Calculated properties

At the r2SCAN+U level, trigonal Cu₂AlCrO₄ [No. 164] shows a total magnetic moment per atom of 0.00 Bohr magnetons per atom.

At the r2SCAN+U level, monoclinic HfVO₄ [No. 13] shows a total magnetic moment per atom of 0.00 Bohr magnetons per atom.

According to r2SCAN+U, tetragonal Sr₂CoO₂Cl₂ [No. 139] has a total magnetic moment per atom of 0.00 Bohr magnetons per atom.

According to r²SCAN, trigonal SrCrTeO₆ [No. 163] has a total magnetic moment per atom of 0.00 Bohr magnetons per atom.

At the r2SCAN+U level, trigonal BiFeSbO₆ [No. 149] shows a total magnetic moment per atom of 0.47 Bohr magnetons per atom.

According to r²SCAN, rhombohedral UN [No. 166] has a total magnetic moment per atom of 0.00 Bohr magnetons per atom.

According to r2SCAN+U, MgV4O9 [P4/n] has a total magnetic moment per atom of 0.00 Bohr magnetons per atom.

At the r2SCAN+U level, trigonal Sr₃Fe₂PdO₉ [No. 164] shows a total magnetic moment per atom of 0.56 Bohr magnetons per atom.

According to r²SCAN, tetragonal Bi₂CuO₄ [No. 130] has a total magnetic moment per atom of 0.00 Bohr magnetons per atom.

According to r²SCAN, cubic Ba₂ZnIrO₆ [No. 225] has a total magnetic moment per atom of 0.00 Bohr magnetons per atom.

According to r2SCAN+U, trigonal SrMnSeO₆ [No. 149] has a total magnetic moment per atom of 0.00 Bohr magnetons per atom.

At the r²SCAN level, nine-layer rhombohedral BaRuO₃ shows a total magnetic moment per atom of 0.13 Bohr magnetons per atom. Experiment gives BaRuO3 (3C cubic perovskite, Pm-3m) a saturation moment per atom of 0.16 μB.

According to r²SCAN, orthorhombic AgSbF₇ [No. 62] has a total magnetic moment per atom of 0.00 Bohr magnetons per atom.

At the r2SCAN+U level, SrLa3Mn3CrO12 [R3] shows a total magnetic moment per atom of 0.40 Bohr magnetons per atom.

According to r2SCAN+U, orthorhombic YNiO₃ has a total magnetic moment per atom of 0.20 Bohr magnetons per atom.

According to r2SCAN+U, orthorhombic TiVO₄ [No. 31] has a total magnetic moment per atom of 0.17 Bohr magnetons per atom.

According to r2SCAN+rVV10, tetragonal Mg₃MnTe₄ [No. 115] has a total magnetic moment per atom of 0.00 Bohr magnetons per atom.

According to r2SCAN+U, rhombohedral La₂CoFeO₆ [No. 148] has a total magnetic moment per atom of 0.50 Bohr magnetons per atom.

According to r²SCAN, Sr2NbO4 [I4/mmm] has a total magnetic moment per atom of 0.00 Bohr magnetons per atom.

At the r²SCAN level, triclinic CuTiF₆ [No. 2] shows a total magnetic moment per atom of 0.00 Bohr magnetons per atom.

At the r2SCAN+U+rVV10 level, trigonal CoS₂O₆F₂ [No. 147] shows a total magnetic moment per atom of 0.27 Bohr magnetons per atom.

According to r²SCAN, Ag2InF6 [P42/mnm] has a total magnetic moment per atom of 0.11 Bohr magnetons per atom.

At the r2SCAN+U level, monoclinic La₂ZnMnO₆ [No. 12] shows a total magnetic moment per atom of 0.00 Bohr magnetons per atom.

According to r2SCAN+U+rVV10, triclinic Tl₂Ni(H₂P₂O₇)₂·2H₂O [No. 2] has a total magnetic moment per atom of 0.06 Bohr magnetons per atom.